Computed values

Compound & Symmetry & Case & Theory & Remark & Result & experiment \\
\hline
Ba2Ca2LiZn & Amm2 & - & DFT-LDA & doubtful: it relaxed to a cell whose proportions differ from the given one's by over 8% & near-Fermi-level density of states (DOS, window half-width ≈ 0.2 eV) 0.914 states/eV per atom & - \\
Hg2Sn2STe3 & Pmmm & on the lattice of Pb2Sn2STe3 & TASK & - & near-Fermi-level density of states (DOS, window half-width ≈ 0.2 eV) 0.335 states/eV per atom & - \\
rhombohedral LaFeO$_{3}$ & - & -1% [11-20] uniaxial strain & DFT (PBEsol) & - & near-Fermi-level density of states (DOS, window half-width ≈ 0.2 eV) 0.534 states/eV per atom; spin polarization P close to the Fermi level -62.07 %; highest spin magnetic moment among all atomic sites 2.395 μB & unstrained LaFeO3 (orthorhombic perovskite, Pnma): ordered moment 4.6 μB (for Fe) \\
VAu & P4/mmm & -1.5% uniaxial strain along [001] & AM05 & - & near-Fermi-level density of states (DOS, window half-width ≈ 0.2 eV) 1.366 states/eV per atom; mean Fermi speed 3.269 10⁵ m/s & - \\
PbSi$_{2}$C$_{2}$ & R3m, no. 160 & - & DFT-LDA & - & near-Fermi-level density of states (DOS, window half-width ≈ 0.2 eV) 0.204 states/eV per atom & - \\
Li$_{3}$MgO & Pm-3m, no. 221 & - & hybrid DFT (HSE06) & - & near-Fermi-level density of states (DOS, window half-width ≈ 0.2 eV) 0.399 states/eV per atom; Hill shear modulus 13.73 GPa; polycrystalline Young's modulus (Hill) 36.80 GPa; C$_{11}$ 51.65 GPa; C$_{12}$ 31.63 GPa; C$_{44}$ 16.97 GPa & - \\
TaNb2W4Cr & R-3m & - & BLYP & - & near-Fermi-level density of states (DOS, window half-width ≈ 0.2 eV) 0.562 states/eV per atom & - \\
Co2NiGa & P4/mmm & - & SCAN & - & near-Fermi-level density of states (DOS, window half-width ≈ 0.2 eV) 0.505 states/eV per atom; mean Fermi speed 2.590 10⁵ m/s; spin polarization P close to the Fermi level -51.95 %; highest spin magnetic moment among all atomic sites 1.670 μB & - \\
β1-Ni$_{3}$Si & - & (110) biaxial strain, ε = -1% & DFT (r2SCAN) & - & near-Fermi-level density of states (DOS, window half-width ≈ 0.2 eV) 0.538 states/eV per atom; mean Fermi speed 1.590 10⁵ m/s; elastic strain energy 3.023 meV/atom; half-trace of the in-plane stress tensor (compression negative) -4.729 GPa & - \\
ordered Hf$_{0.2}$Ti$_{0.8}$N & Immm, no. 71 & +1% [010] uniaxial strain & DFT (r2SCAN) & - & near-Fermi-level density of states (DOS, window half-width ≈ 0.2 eV) 0.402 states/eV per atom; elastic strain energy 1.677 meV/atom; uniaxial stress (+ tensile, − compressive) 5.210 GPa & - \\
CaScSb$_{2}$ & I4/mmm, no. 139 & (001) in-plane biaxial strain of +3.6%, no out-of-plane cell relaxation & rMS-RPBEl & - & near-Fermi-level density of states (DOS, window half-width ≈ 0.2 eV) 0.673 states/eV per atom & - \\
CeSn & Cmcm & on the lattice of CeGa & optB88-vdW+SOC & - & near-Fermi-level density of states (DOS, window half-width ≈ 0.2 eV) 3.408 states/eV per atom; highest spin magnetic moment among all atomic sites 0.501 μB; maximum on-site orbital magnetic moment (absolute value) 0.466 μB & - \\
IrAgCu$_{2}$Ga$_{4}$ & P3m1, no. 156 & - & DFT (PBEsol) & - & near-Fermi-level density of states (DOS, window half-width ≈ 0.2 eV) 0.227 states/eV per atom & - \\
NbMnAl & P6$_{3}$/mmc, no. 194 & using the NbMnGa cell parameters & HISS & - & near-Fermi-level density of states (DOS, window half-width ≈ 0.2 eV) 0.393 states/eV per atom; spin polarization P close to the Fermi level 10.48 %; highest spin magnetic moment among all atomic sites 3.864 μB & - \\
Co4ZnIn3 & P4/mmm & - & OFR2 & - & near-Fermi-level density of states (DOS, window half-width ≈ 0.2 eV) 0.626 states/eV per atom & - \\
MnIr$_{3}$Pd & Imm2, no. 44 & - & DFT (PBEsol) & not the ground state & near-Fermi-level density of states (DOS, window half-width ≈ 0.2 eV) 1.089 states/eV per atom; spin polarization P close to the Fermi level 13.34 %; highest spin magnetic moment among all atomic sites 1.911 μB & - \\
Li$_{2}$AgSb & Amm2, no. 38 & using the In$_{2}$AgSb cell parameters & DFT (r2SCAN) & - & near-Fermi-level density of states (DOS, window half-width ≈ 0.2 eV) 0.239 states/eV per atom; mean Fermi speed 3.797 10⁵ m/s & - \\
TaSnSe$_{2}$ & P6$_{3}$/mmc, no. 194 & - & DFT (r2SCAN) & - & near-Fermi-level density of states (DOS, window half-width ≈ 0.2 eV) 0.357 states/eV per atom; Hill shear modulus 29.16 GPa; polycrystalline Young's modulus (Hill) 76.52 GPa; C$_{11}$ 141.7 GPa; C$_{12}$ 40.08 GPa; C$_{13}$ 19.83 GPa & - \\
V4C3 & R-3m & - & DFT-LDA & - & near-Fermi-level density of states (DOS, window half-width ≈ 0.2 eV) 0.491 states/eV per atom & - \\
Sc$_{2}$RePt$_{3}$Si$_{4}$ & P-4m2, no. 115 & - & WC & - & near-Fermi-level density of states (DOS, window half-width ≈ 0.2 eV) 0.439 states/eV per atom & - \\
Ba$_{2}$NiAg$_{3}$Si$_{2}$ & P3m1, no. 156 & - & DFT (r2SCAN) & - & near-Fermi-level density of states (DOS, window half-width ≈ 0.2 eV) 0.421 states/eV per atom; Hill shear modulus 22.15 GPa; polycrystalline Young's modulus (Hill) 58.83 GPa; C$_{11}$ 107.6 GPa; C$_{12}$ 50.94 GPa; C$_{13}$ 28.81 GPa & - \\
V$_{2}$AgTe$_{4}$ & P3m1, no. 156 & - & r2SCAN+rVV10 & - & near-Fermi-level density of states (DOS, window half-width ≈ 0.2 eV) 0.414 states/eV per atom; spin polarization P close to the Fermi level 99.63 %; highest spin magnetic moment among all atomic sites 1.832 μB & - \\
ordered InAlSb$_{0.5}$P$_{2.5}$ & I-4m2, no. 119 & using the In$_{2}$GaAl$_{2}$P$_{5}$ cell parameters & rMGGAC & - & near-Fermi-level density of states (DOS, window half-width ≈ 0.2 eV) 0.215 states/eV per atom & - \\
Zr2CoNiSi2 & C2/m & -1.5% uniaxial strain along [100] & HSE12s & - & near-Fermi-level density of states (DOS, window half-width ≈ 0.2 eV) 0.353 states/eV per atom; elastic strain energy 3.077 meV/atom; uniaxial stress (+ tensile, − compressive) -4.486 GPa & - \\
A15 Nb$_{3}$Au & - & (001) biaxial strain, ε = -3.6% & WC & - & near-Fermi-level density of states (DOS, window half-width ≈ 0.2 eV) 1.333 states/eV per atom & - \\
MnPt3Ni4 & P4/mmm & - & DFT (PBEsol) & not the ground state & near-Fermi-level density of states (DOS, window half-width ≈ 0.2 eV) 1.453 states/eV per atom; spin polarization P close to the Fermi level -20.09 %; highest spin magnetic moment among all atomic sites 3.307 μB; magnetocrystalline anisotropy energy (MAE, easy axis positive) 0.288 meV/atom; K$_{u}$ 3.686 MJ/m³; orbital magnetic moment of the most magnetic element 0.005 μB & - \\
Sr$_{2}$CuPd$_{3}$P$_{4}$ & P-4m2, no. 115 & using the Sr$_{2}$CuNi$_{3}$P$_{4}$ cell parameters & DFT (r2SCAN) & - & near-Fermi-level density of states (DOS, window half-width ≈ 0.2 eV) 0.319 states/eV per atom & - \\
W$_{3}$CAs & Cmcm, no. 63 & - & DFT (r2SCAN) & - & near-Fermi-level density of states (DOS, window half-width ≈ 0.2 eV) 0.611 states/eV per atom & - \\
MnP$_{2}$Se$_{2}$ & P-3m1, no. 164 & - & rMS-RPBEl & - & near-Fermi-level density of states (DOS, window half-width ≈ 0.2 eV) 0.506 states/eV per atom; highest spin magnetic moment among all atomic sites 2.462 μB & - \\
VTa$_{3}$C$_{3}$Si & R3m, no. 160 & using the ZrTa$_{3}$C$_{3}$Si cell parameters & DFT (PBEsol) & - & near-Fermi-level density of states (DOS, window half-width ≈ 0.2 eV) 0.563 states/eV per atom & - \\
1T-HfTe2 & P-3m1 & - & DFT-LDA & - & near-Fermi-level density of states (DOS, window half-width ≈ 0.2 eV) 0.285 states/eV per atom; mean Fermi speed 4.238 10⁵ m/s & - \\
Y$_{2}$AuPd$_{3}$ & P4mm, no. 99 & - & hybrid DFT (HSE06) & doubtful & near-Fermi-level density of states (DOS, window half-width ≈ 0.2 eV) 0.308 states/eV per atom & - \\